formula & space group & system & measured & theory & remark & result \\
\hline
Ru$_3$Ni & P$\bar{6}$m2, No. 187 & +1% biaxial strain in the (0001) plane & - & WC & - & calculated band gap 0.00 eV \\
TaNb$_3$As$_2$N$_2$ & Pmm2, No. 25 & - & - & r2SCAN & - & density 9.345 g/cm³; mean distance to the nearest neighbour 2.399 Å; lattice constant a 3.124 Å; lattice constant b 3.161 Å; lattice constant c 11.47 Å; mean distance from the N site to its 6 nearest neighbours 2.341 Å \\
TiCoAl & P3m1 & - & - & PBE & - & density of states within about 0.2 eV of the Fermi level 1.074 states/eV per atom; mean Fermi velocity 1.432 10⁵ m/s; elastic constant C11 160.1 GPa; elastic constant C12 62.06 GPa; elastic constant C13 96.07 GPa; elastic constant C33 253.1 GPa \\
moissanite-6H (silicon carbide) & - & +1.2% biaxial strain in the (11-20) plane & unstrained SiC (6H, P63mc): hole mass 1 m_e (single overall value) & PBEsol & - & hole mass (harmonic mean over directions) 0.663 m_e; energy relative to the unstrained cell 5.018 meV/atom; mean in-plane stress, positive in tension 6.377 GPa \\
BiSbTe$_3$ & - & 2D sheet & - & PBEsol & - & mean in-plane Young's modulus of the sheet 54.69 N/m \\
CdHgZnSe3 & P3m1 & - & - & MACE-MPA-0 (machine-learned potential) & without LO-TO splitting & top optical phonon 199 cm⁻¹ \\
B$_3$N$_2$P & Amm2, No. 38 & - & - & r2SCAN+rVV10 & doubtful: it includes the strain energy of another functional's geometry & energy of formation -0.37 eV per atom \\
rock-salt potassium fluoride & - & +2% uniaxial strain along [001] & unstrained KF (rocksalt, Fm-3m): band gap 10.9 eV (80 K, direct, Γ15(3/2)-Γ1 interband threshold, optical absorption) & HSE06 & - & calculated smallest direct gap 8.186 eV \\
PdPtSn$_2$ & Pmn2$_1$, No. 31 & - & - & SCAN & - & density of states within about 0.2 eV of the Fermi level 0.230 states/eV per atom \\
cubic perovskite strontium cobaltite & - & - & net moment 0.5 μB/atom (on a bulk sample) & optB88-vdW & - & net moment 0.51 μB per atom \\
titanium dioxide-II & - & -1% biaxial strain in the (100) plane & unstrained TiO2 (anatase, I41/amd): electron mass 1 m_e (approximate) & LDA & doubtful & mean electron mass 2.02 electron masses \\
Ti$_7$Cu$_3$Al$_4$ & P4mm, No. 99 & -1% biaxial strain in the (001) plane & - & PBE & - & lattice constant a 2.788 Å; lattice constant c 27.55 Å; density 4.914 g/cm³; mean distance to the nearest neighbour 2.747 Å; shortest distance from Al to its first shell of neighbours 2.788 Å; longest distance from Al to its first shell of neighbours 2.868 Å \\
Hg4S3Se & P3m1 & - & - & PBE & - & lowest optical phonon at the zone centre (negative if imaginary) 19.59 cm⁻¹ \\
Ti$_2$Fe$_4$SnC & P4/mmm, No. 123 & - & - & rSCAN & doubtful & density of states within about 0.2 eV of the Fermi level 0.151 states/eV per atom \\
Pt3Ni3Sn2 & P-4m2 & -1.6% uniaxial strain along [110] & - & PBEsol & doubtful & density of states within about 0.2 eV of the Fermi level 0.388 states/eV per atom \\
HfZrO4 & Pc & - & - & r2SCAN & doubtful & mean electron mass 1.97 electron masses \\
ordered Ga$_{0.6}$Al$_{0.4}$Sb & Imm2, No. 44 & - & - & PBEsol & - & volume 28.9 Å³ per atom \\
MgCu2-type ZrW$_2$ & - & -1.2% uniaxial strain along [111] & unstrained ZrW2 (Fd-3m): volume 18.36 Å³/atom (diffraction) & EAM (force field) & - & volume 18.4 Å³ per atom \\
TlGaSSe & P4/mmm, No. 123 & - & - & PET-OMat-S (machine-learned potential) & - & energy of formation -0.24 eV per atom \\
LuDyFe$_4$ & F$\bar{4}$3m, No. 216 & -1.2% biaxial strain in the (001) plane & - & MACE-MPA-0 (machine-learned potential) & - & volume 15.6 Å³ per atom \\
Al$_4$AsPSb$_2$ & Fmm2, No. 42 & - & - & r2SCAN & doubtful & mean electron mass 0.31 electron masses \\
lonsdaleite (carbon) & P6$_3$/mmc, No. 194 & +1% biaxial strain in the (0001) plane & - & MACE-MPA-0 (machine-learned potential) & - & energy relative to the unstrained cell 4.431 meV/atom; mean in-plane stress, positive in tension 12.10 GPa \\
KTaS3 & R3m & at 8 GPa & - & r2SCAN & - & lattice constant a 6.675 Å; lattice constant c 8.233 Å; density 4.959 g/cm³; mean distance to the nearest neighbour 2.470 Å; shortest distance from S to its first shell of neighbours 2.264 Å; longest distance from S to its first shell of neighbours 2.502 Å \\
cubic perovskite lead zirconate & - & - & PbZrO3 (orthorhombic (I), Pbam): bulk modulus 154 GPa (K0' fixed at 4, Birch-Murnaghan fit, X-ray diffraction) & PET-MAD-S 1.6 (machine-learned potential) & - & bulk modulus 169 GPa \\